First-principles data

1. Zr₃SnO₇ (Pmmn): r²SCAN calculated E_g (direct) 2.12 eV
2. L12 Ni3Pt (Pm-3m), (111) surface: r²SCAN surface energy γ 1.86 J/m^2
3. Zr₈Sn₂N₇ (P3̄m1): r2SCAN+rVV10 volume 14.3 Å^3/atom
4. ordered Pt₂Ga₀.₅Al₀.₅Ge (Pm), (001) slab, slab: large: the study of adsorption in BEEF-vdW (on RPBE's structures) standard deviation σ_BEEF of the binding energy of adsorbed CO 0.19 eV
5. manganese monogermanide (P6₃/mmc): r²SCAN maximum local magnetic moment 3.31 Bohr magnetons, volume magnetization μ_0M 1.10 T, absolute spin polarisation at the Fermi level 25 %, E(lowest non-FM order) − E(FM) 54 meV per magnetic atom; vs experimental value: MnGe (B20 cubic, P213): ordered moment = 1.83 μB (for Mn, 10 K, neutron powder diffraction); MnGe (B20, P213): saturation moment per atom = 0.95 μB (in a saturating field, 5 K, approximate; field-induced technical saturation above about 13 T, helimagnet, magnetization curves)
6. La₃ZnGaS₇ (P6₃): r2SCAN+rVV10 enthalpy of formation -1.94 eV per atom
7. MgCu₆Ga₆ (Immm): r²SCAN bulk elastic modulus 112 GPa
8. GdV₃O₆ (C2/m), Heᵢ: r²SCAN interstitial helium binding energy -0.47 eV, relaxation volume of one He interstitial 2.2 Å^3, change in total magnetic moment of the cell on adding one He atom 0.00 Bohr magnetons
9. orthorhombic beryllium silicon nitride, (100) slab, atoms: as cut: r²SCAN semilocal IP 6.64 eV, E_vac − E_CBM (semilocal DFT) 0.84 eV
10. ordered Ga₀.₂₅Al₀.₇₅N (Pmn2₁): r2SCAN+rVV10 calculated bandgap energy 4.18 eV; vs experimental value: Ga0.25Al0.75N (alloy, P63mc): band gap = 5.2 eV (film, doped, 295 K, photoluminescence)
11. Ac₂Ir₂O₇ (Fd3̄m): r²SCAN calculated density 10.32 g/cm3, formation energy ΔE_cp relative to the most competing phases 93 meV atom⁻¹, energy of cohesion 5.87 eV per atom, density of states at the Fermi level 0.38 per eV per atom
12. BaScHfAsSe₃ (Pnma): r²SCAN volume 25.8 Å^3/atom
13. Pd3Pb3Bi4 (I4/m), (118) surface: r2SCAN+rVV10 (remark: perhaps lowered by a distortion) surface energy γ 0.67 J/m^2
14. Li₃BiZn₂O₆ (C2/m): HSE06 net magnetization 0.00 μB/atom
15. Hf₂Zr₄Ru₅Pt₂ (I4/mmm), (001) slab: the study of adsorption in BEEF-vdW (on RPBE's structures) BEEF-vdW ensemble spread of the H* binding energy 0.11 eV, standard deviation σ_BEEF of the binding energy of adsorbed OH 0.11 eV, BEEF-vdW error estimate for the adsorption energy of H relative to that of OH 0.09 eV
16. Rb₈HBr₄F₃ (R3̄m): r2SCAN+rVV10 net magnetization 0.00 μB/atom
17. Y₃AlO₆ (Pnma), (111) slab: r²SCAN (remark: perhaps lowered by a distortion) surface energy γ 1.36 J/m^2
18. Sc₃Ru₂ZnN (Fd3̄m): r²SCAN G 73 GPa, modulus of elasticity in tension 189 GPa
19. Cs₂Ag₂TiTe₄ (P4₂/mcm): r2SCAN+rVV10 volume 35.2 Å^3/atom
20. Ta₂ReZn (Fm3̄m): GGA-PBEsol enthalpy of formation 0.02 eV per atom
21. In₄Ga₂O₉ (C2/c), (010) slab: r²SCAN surface energy γ 1.19 J/m^2
22. TaRu₃C (Pm3̄m): r²SCAN bulk elastic modulus 313 GPa
23. HgBe₃I₆ (R3̄): r2SCAN+rVV10 bulk elastic modulus 11 GPa
24. ZnGa2SiAs4 (I-42m): r2SCAN+rVV10 enthalpy of formation -0.35 eV per atom